{"formula": "Mn3Pt5", "sg": "P2/m, monoclinic", "case": "+1% biaxial strain in the (001) plane", "xc": "DFT (PBEsol)", "volume per atom [Å³/atom]": 14}
{"formula": "CaSe2", "sg": "C2/c, monoclinic", "xc": "DFT (PBEsol)", "formation energy [eV atom⁻¹]": -1.3}
{"formula": "CoIn2Ni2", "sg": "I4mm, tetragonal", "xc": "r2SCAN meta-GGA", "theoretical band gap [eV]": 0.0}
{"formula": "CsPbBr3", "sg": "I4/mcm", "xc": "r2SCAN meta-GGA", "theoretical band gap [eV]": 2.1}
{"formula": "Sc2Ru3Co", "sg": "R-3m, rhombohedral", "case": "+1% uniaxial strain along [0001]", "xc": "r2SCAN meta-GGA", "volume per atom [Å³/atom]": 16}
{"formula": "La2NiAlO6", "sg": "R-3, rhombohedral", "xc": "r2SCAN+rVV10", "formation energy [eV atom⁻¹]": -3.1}
{"formula": "MnIr2Sn4", "sg": "R-3m", "xc": "r2SCAN meta-GGA", "remark": "not the ground state; doubtful: it relaxed to a cell whose proportions differ from the given one's by over 8%", "volume per atom [Å³/atom]": 20}
{"formula": "MnFe2CoNi", "sg": "Fmm2, orthorhombic", "case": "+2% uniaxial strain along [010], other dimensions held", "xc": "HSE12s", "DOS near EF (about ±0.2 eV) [states/eV per atom]": 0.285, "spin polarisation near the Fermi level [%]": -24.46, "max. atomic spin moment ms [μ_B]": 3.758}
{"formula": "C7H9NO2Se", "sg": "P1, triclinic", "case": "on the lattice of C7H9NO2S", "xc": "rVV10", "remark": "doubtful: the cell isn't fully relaxed", "CBM effective mass [m0]": 1.25}
{"formula": "NbWMo2Rh2", "sg": "Imm2, orthorhombic", "xc": "SevenNet-l3i5 (machine-learned potential)", "volume per atom [Å³/atom]": 16}
{"formula": "Nb2ZrSeTe5", "sg": "P3m1, trigonal", "case": "-2.4% biaxial strain in the (0001) plane", "xc": "r2SCAN+D3(BJ)", "εzz (z normal to the (0001) plane) [%]": 1.623}
{"formula": "Ta6PdPt", "sg": "Pm-3, cubic", "xc": "r2SCAN meta-GGA", "unit-cell edge length a [Å]": 5.169, "ρ_calc [g/cm^3]": 16.68, "average nearest-neighbor distance [Å]": 2.658}
{"formula": "TaNiSi3", "sg": "Cmmm, orthorhombic", "xc": "r2SCAN meta-GGA", "volume per atom [Å³/atom]": 14}
{"formula": "Hf5Pd2", "sg": "I4/mmm, tetragonal", "xc": "r2SCAN meta-GGA", "ρ_calc [g/cm^3]": 13.12, "average nearest-neighbor distance [Å]": 2.891, "unit-cell edge length a [Å]": 3.317, "c-axis lattice parameter [Å]": 25.43, "average distance from the Hf site to the atoms in its nearest-neighbour shell [Å]": 3.198}
{"formula": "Ag4TeO4S", "sg": "P213, cubic", "case": "at 5 GPa", "xc": "r2SCAN meta-GGA", "theoretical band gap [eV]": 1.5}
{"formula": "CaAgBr4", "sg": "I4/mcm, tetragonal", "xc": "DFT (PBEsol)", "theoretical band gap [eV]": 0.0}
{"formula": "K2SnAs2", "sg": "Ibam, orthorhombic", "case": "-1.6% uniaxial strain along [010]", "xc": "r2SCAN meta-GGA", "E_strain [meV per atom]": 0.784, "stress along the uniaxial loading direction (positive for tension) [GPa]": -0.448}
{"formula": "SnP2", "sg": "Pa-3, cubic", "xc": "SevenNet-0 (machine-learned potential)", "remark": "without LO-TO splitting", "highest Γ-point phonon frequency [cm^-1]": 407}
{"formula": "W3GaC2", "sg": "P63/mmc, hexagonal", "xc": "r2SCAN meta-GGA", "ρ_calc [g/cm^3]": 14.41, "average nearest-neighbor distance [Å]": 2.232, "unit-cell edge length a [Å]": 3.065, "c-axis lattice parameter [Å]": 18.28, "average distance from the W site to the atoms in its nearest-neighbour shell [Å]": 2.150}
{"formula": "In4Ga3P5Bi2", "sg": "R3m", "xc": "PET-OMat-S (machine-learned potential)", "volume per atom [Å³/atom]": 22}
{"formula": "Mn2Fe3In3", "sg": "Pmmm", "xc": "r2SCAN meta-GGA", "volume per atom [Å³/atom]": 16}
{"formula": "MnV2S2Se2", "sg": "C2/m, monoclinic", "case": "spins parallel", "xc": "HSE12s", "max. atomic spin moment ms [μ_B]": 4.250}
{"formula": "Nb4WCr3N4", "sg": "Amm2, orthorhombic", "xc": "r2SCAN meta-GGA", "DOS near EF (about ±0.4 eV) [states/eV per atom]": 0.349}
{"formula": "Fe4C2AsSe", "sg": "P-6m2, hexagonal", "xc": "MACE-MPA-0 (machine-learned potential)", "bulk modulus K [GPa]": 107}
{"formula": "Mn4Co3Ni", "sg": "I4/mmm, tetragonal", "xc": "HSE06 hybrid DFT", "remark": "doubtful: it includes the strain energy of another functional's geometry", "formation energy [eV atom⁻¹]": 0.0}
{"formula": "CdGaSbSe", "sg": "R3m, rhombohedral", "xc": "PET-OMat-S (machine-learned potential)", "remark": "without LO-TO splitting", "highest Γ-point phonon frequency [cm^-1]": 208}
{"formula": "delafossite GaCuO2", "xc": "HISS+SOC", "theoretical band gap [eV]": 3.4, "measured": "band gap = 2.55 eV (powder, optical absorption)"}
{"formula": "Fe3SiTe2", "sg": "P63/mmc, hexagonal", "xc": "rVV10", "magnetic moment [μB per atom]": 1.0}
{"formula": "BaYO6I", "sg": "P312, trigonal", "xc": "r2SCAN+SOC", "hole effective mass mh* harmonically averaged over directions [m0]": 1.486}
{"formula": "Ca2MnSe3", "sg": "Cmcm, orthorhombic", "case": "spins ferromagnetic", "xc": "r2SCAN meta-GGA", "theoretical band gap [eV]": 1.4}
{"formula": "C5H8NO3PS", "sg": "P21/c, monoclinic", "case": "at 4.5 GPa", "xc": "rVV10", "remark": "without LO-TO splitting", "highest Γ-point phonon frequency [cm^-1]": 3174}
{"formula": "CrNi6Al", "sg": "P4/mmm, tetragonal", "case": "on the lattice of CrNi6Sn", "xc": "AM05", "remark": "doubtful: a control may not isolate what it is meant to, or may not be quite as described", "max. atomic spin moment ms [μ_B]": 1.559}